Computed values

Formula & Symmetry & Case & Functional & Mean atomic volume [Å^3/atom] & measured \\
\hline
ditungsten pentoxide & C2/c & - & r2SCAN & 12 & - \\
YCo2In & P63/mmc & - & BEEF-vdW & 18 & - \\
C$_{6}$H$_{8}$N$_{2}$O$_{2}$ & P2$_{1}$/c & pressure: 6 GPa & rVV10 & 7 & C6H8N2O2 (P21/c) at ambient pressure: volume = 9.13 Å³/atom (100 K, diffraction) \\
K$_{3}$BiAs$_{6}$Se$_{12}$ & P$\bar{3}$ & - & PBEsol & 28 & - \\
Ga3AlPSb3 & R3m & +1% biaxial strain in the (0001) plane & r2SCAN & 27 & - \\
HfNbS$_{3}$Te & P3m1 & uniaxial strain ε = +0.75% along [1$\bar{1}$00] & rev-vdW-DF2 & 22 & - \\
Cu$_{2}$Ga$_{4}$S$_{6}$IBr & P1 & - & HSE06 & 22 & - \\
CrPtF6 & P-1 & - & r2SCAN & 12 & - \\